Simulation summary

Task: estimate the DFT (LDA) result for titanium (space group Fm-3m, No. 225).
Answer: V/N 16.0 A^3/atom
Measurements on Ti (P63/mmc) find a volume of 17.66 Å³/atom (diffraction).

Task: estimate the revPBE result for molybdenum phosphide (space group P-6m2, No. 187).
Answer: V/N 14.7 A^3/atom
As measured, it has a volume of 14.35 Å³/atom (diffraction).

Q: What does PW91 give for WCrB8 (space group C2/m, No. 12) (+2.4% biaxial strain in the (010) plane)?
A: The electronic density of states near the Fermi level (within about 0.2 eV) is 0.108 states/eV per atom.

Q: What does DFT-PBEsol give for cubic cobalt(II) oxide (space group Fm-3m, No. 225) (remark: not the ground state)?
A: The V/N is 9.1 A^3/atom.
When CoO (Fm-3m) is measured, the volume is 9.68 Å³/atom (diffraction).

Q: What does DFT-PBEsol give for BiRu2AsO6 (space group R3, No. 146) (+1% biaxial strain in the (0001) plane, other dimensions held)?
A: The strain energy is 2.694 meV atom⁻¹ and the mean in-plane normal stress in the tension-positive convention is 4.076 GPa.

Q: What does RPBE give for TaSiC2 (space group P-4m2, No. 115) (remark: without LO-TO splitting)?
A: The top zone-centre optical mode is 706 1/cm.

Q: What does r2SCAN+D4 give for Hg11Ga4P4Cl16 (space group C2/m, No. 12) (remark: doubtful)?
A: The harmonic mean of the directional hole effective masses is 2.348 m₀.

Task: estimate the DFT-PBE result for Li2TaVO6 (space group R3, No. 146) (+1% uniaxial strain along [0001]).
Answer: harmonic mean of the directional hole effective masses 2.204 m₀, strain energy 0.581 meV atom⁻¹ and σ (uniaxial, tension positive) 1.868 GPa